Simulation summary

Crystal  Space group  measured  Functional  Remark  Heat of formation [eV/atom]
Ta2NbSi2  P4/mbm  -  PET-OMat-S (machine-learned potential)  -  -0.58
Ba2SrCd2  P-3m1  -  DFT-PBEsol  -  -0.20
Ga4Sn3GeSe4  Cm  -  HSE06+D3(BJ)  doubtful: it includes the strain energy of another functional's geometry  -0.26
ZnIrF6  R-3  -  DFT (r2SCAN)  -  -2.01
CdZn2O3  P3m1  -  r2SCAN+rVV10  -  -1.46
KRbAuBr3Cl  Pm  -  N12  -  -1.07
Al5PAs2Sb2  Imm2  -  PET-OMat-S (machine-learned potential)  -  -0.35
L10 VIr  P4/mmm  -  optB88-vdW  -  -0.50
ZrPt6Al  P4/mmm  -  rSCAN  doubtful: it includes the strain energy of another functional's geometry  -0.91
TaAlF6  Fm-3m  -  r2SCAN+SOC  -  -2.91
L10 FePt  P4/mmm  formation enthalpy = -45.9 kJ/mol (give or take 0.02)  DFT-PBEsol  -  -0.20
Te4AsP3Se2  Cm  -  r2SCAN+D4+SOC  -  0.10
Ag2SnSSe2  Cmc21  -  DFT (r2SCAN)  -  -0.30
Sr2ZrAlO6  Fm-3m  -  DFT (r2SCAN)  -  -3.26
NbVNi2  Imma  -  MS-PBEl  -  -0.13
LaZnGe  P6/mmm  -  vdW-DF-C09  doubtful: it includes the strain energy of another functional's geometry  -0.53